Simulation summary

Hf1 O5 W1 (C2)
functional: PBEsol
remark: doubtful
reciprocal of the direction-averaged inverse hole effective mass: 3.093 m₀

Ge1 N8 Si5 (Pm)
functional: GFN1-xTB (tight binding)
electron band mass: 0.70 m₀

CdHgZnS3 (P3m1), +2% biaxial strain in the (0001) plane
functional: Stillinger-Weber (force field)
volume: 23.6 Å³ per atom

Hf1 O8 Ti2 Zr1 (P422), uniaxial strain ε = -4.5% along [110]
functional: PBEsol
electron band mass: 3.23 m₀

Ge2 Pd2 Sr1 (I4/mmm)
functional: optB88-vdW
volume: 20.6 Å³ per atom

Rh1 Ru1 (R-3m)
functional: PBE
average Fermi velocity: 5.930 10⁵ m/s

Bi2 O6 Pb1 Zn1 (R3)
functional: PBEsol
formation energy per atom: -1.20 eV per atom

Ag2 Al1 Ga1 S4 (C2)
functional: PBEsol
a: 7.978 Å
unit cell dimension b: 10.46 Å
cell length c: 5.641 Å
density: 4.395 g/cm^3
⟨dNN⟩: 2.328 Å

Mo3 Te8 W1 (Pm), biaxial ε∥ = +1.5%, (001) plane
functional: PBE+D3(BJ)
maximum distance from Mo to its first-shell neighbors: 2.925 Å
strain perpendicular to the (001) plane: -1.446 %

rutile GeO2 (P42/mnm), biaxial ε∥ = +2%, (001) plane
functional: rigid-ion Morse (force field)
volume: 9.7 Å³ per atom
expt.: unstrained GeO2 (P42/mnm): volume 9.22 Å³/atom (diffraction)

Si2 Ti1 Zr1 (Pmc21)
functional: PBE
volume: 16.5 Å³ per atom

Ge1 Mg2 O6 W1 (R3)
functional: PBEsol
remark: doubtful
electron band mass: 4.21 m₀

B2NSb (P3m1), -1% biaxial strain in the (0001) plane
functional: PBE
volume: 12.0 Å³ per atom

CdSnH3F3 (Pmmm)
functional: SevenNet-l3i5 (machine-learned potential)
Hill shear modulus: 10.79 GPa
isotropic Young's modulus in the Voigt–Reuss–Hill (VRH) scheme: 29.05 GPa

Bi4 Ca1 Mn2 Sr1 (P4mm)
functional: PET-OMat-S (machine-learned potential)
remark: not the ground state
lowest optical phonon frequency at Γ (imaginary shown as negative): -48.98 1/cm

Al3P2As (P3m1), -0.5% uniaxial strain along [0001]
functional: PBEsol
average transverse strain: 0.109 %

Ag1 Cr1 F6 Rb2 (Fm-3m), -3% uniaxial deformation along [110], cell otherwise fixed
functional: PBE
largest on-site spin moment: 2.816 Bohr magnetons
energy relative to the unstrained structure: 4.144 meV per atom
axial stress under uniaxial loading (tensile positive): -2.187 GPa

Al3 O6 Y1 (C2/m), biaxial ε∥ = -1.2%, (001) plane
functional: r2SCAN
remark: doubtful
reciprocal of the direction-averaged inverse hole effective mass: 1.639 m₀

Al1 As1 (Pa-3)
functional: r2SCAN+D3(BJ)
volume: 20.8 Å³ per atom
expt.: Al1 As1 (F-43m): volume 22.67 Å³/atom (diffraction)

Co5Pd (Amm2), +1.5% biaxial strain in the (001) plane
functional: PBEsol
magnetic moment per atom: 1.46 μ_B/atom

Ba2TiSnO6 (P4mm), +2% biaxial strain in the (001) plane, other dimensions held
functional: PBE
⟨dNN⟩: 2.177 Å
min. Ba–1NN distance: 2.912 Å
maximum distance from Ba to its first-shell neighbors: 3.020 Å

Hf3ZrMo8 (R3m)
functional: PBEsol
volume: 17.6 Å³ per atom

KLaSi4 (Pmmm), +3% biaxial strain in the (100) plane, other dimensions held
functional: PBE
⟨dNN⟩: 2.691 Å
min. La–1NN distance: 3.335 Å
maximum distance from La to its first-shell neighbors: 3.433 Å

As1 Ga3 P2 (Cc), biaxial ε∥ = -2%, (001) plane
functional: LDA
remark: doubtful
electron band mass: 0.24 m₀